DFT results

CrTlSi2O6 (C222, no. 21) / PBE+U / maximum local spin moment 2.840 μ_B
Cr2Lu5B2C5 (Cmmm, no. 65) / PBE / maximum local spin moment 0.000 μ_B
KRb3Ni2O4 (Amm2), +2.4% biaxial strain in the (001) plane, other dimensions held / WC / maximum local spin moment 1.187 μ_B
H4MnO2Br2 (C2/m, no. 12) / r2SCAN+rVV10 (remark: not the ground state) / maximum local spin moment 4.538 μ_B
Ba3Fe4Ge16 (I4/mmm) / PBE / maximum local spin moment 0.420 μ_B
MnTiSr2O6 (Fm-3m, no. 225) / PBE (remark: not the ground state) / maximum local spin moment 2.659 μ_B
CuFeRh2F12 (P-1) / PBE / maximum local spin moment 3.791 μ_B
HfNiCsF7 (Cmcm, no. 63) / r2SCAN / maximum local spin moment 1.790 μ_B
InCoNaF6 (P321, no. 150) / PBE+U / maximum local spin moment 2.810 μ_B
VTl3Cs2O4 (Ibam, no. 72) / PBE+U / maximum local spin moment 0.000 μ_B
W2NiLi2O8 (P-1, no. 2), (010) in-plane biaxial strain of -1% / PBEsol / maximum local spin moment 1.514 μ_B / elastic strain energy 1.844 meV/atom / average in-plane stress (σ_xx + σ_yy)/2 (tensile > 0) -2.399 GPa [measured: unstrained W2NiLi2O8 (triclinic, P-1): ordered moment 1.8 μB (for Ni, 1.5 K, neutron powder diffraction)]
MnBaSO2 (P4/mmm, no. 123), lattice parameters set to SrMnSO2 values / LDA / maximum local spin moment 2.320 μ_B
VBr3, two-dimensional crystal / HSE06 / maximum local spin moment 1.909 μ_B
MnO2 (P42nm, no. 102) / PBEsol+U / maximum local spin moment 2.827 μ_B [measured: MnO2 (P42/mnm): ordered moment 2.34 μB (for Mn)]
cubic perovskite KNiF3 (Pm-3m), +1.5% biaxial strain in the (001) plane / HSE06 / maximum local spin moment 1.755 μ_B [measured: unstrained KNiF3 (cubic, Pm-3m): ordered moment 2.2 μB (for Ni, 4.2 K)]
NiK2F4 (I4/mmm, no. 139) / PBE+U / maximum local spin moment 1.792 μ_B [measured: ordered moment 2 μB (NiK2F4 type, for Ni)]
SnRuSr2O6 (P4/mmm, no. 123) / PBE (remark: doubtful) / maximum local spin moment 1.058 μ_B
Co2RbCs3O5 (C2/c, no. 15) / PBE+U / maximum local spin moment 2.880 μ_B
SbNi3F12 (Im-3m, no. 229) / r2SCAN / maximum local spin moment 1.580 μ_B
GaRu2Gd2 (Cmce, no. 64) / PBE+U / maximum local spin moment 6.940 μ_B
SnCuGd (P63mc, no. 186), ε_[1-100] = +2%, uniaxial / PBEsol / maximum local spin moment 7.177 μ_B [measured: unstrained SnCuGd (P63mc): ordered moment 6 μB (polycrystal, for Gd, 4 K, neutron powder diffraction)]
Cd5MnS5Se (P3m1), at 0.5 GPa / PBEsol0 / maximum local spin moment 4.397 μ_B
Al4V2O9 (Pbam, no. 55) / r2SCAN / maximum local spin moment 1.860 μ_B
Ge2MoCrTe6, sheet / HSE06 / maximum local spin moment 3.489 μ_B
MnS (Fm-3m, no. 225) / HSEsol (remark: not the ground state) / maximum local spin moment 4.481 μ_B [measured: ordered moment 4.54 μB (powder, for Mn, 4.2 K, neutron diffraction)]
CsMoF3 (Pm-3m), on the lattice of CsMnF3 / PBEsol / maximum local spin moment 1.297 μ_B
Ba2CoB2O6 (C2/m) / PBE+U / maximum local spin moment 2.740 μ_B
ordered EuGa0.5Al1.5 (R-3m, no. 166), -2.25% (0001) biaxial strain, out-of-plane dimension fixed / PBE / maximum local spin moment 6.700 μ_B
VSr8Ge2O14 (C2, no. 5) / PBE+U / maximum local spin moment 0.970 μ_B
CrCaCl5 (C2/c, no. 15), FM spin arrangement / PBE / maximum local spin moment 3.065 μ_B
GaNiSr2O5 (Ima2, no. 46) / PBE+U / maximum local spin moment 1.610 μ_B
Fe2BiScO6 (R3, no. 146) / PBE+U (remark: not the ground state) / maximum local spin moment 4.194 μ_B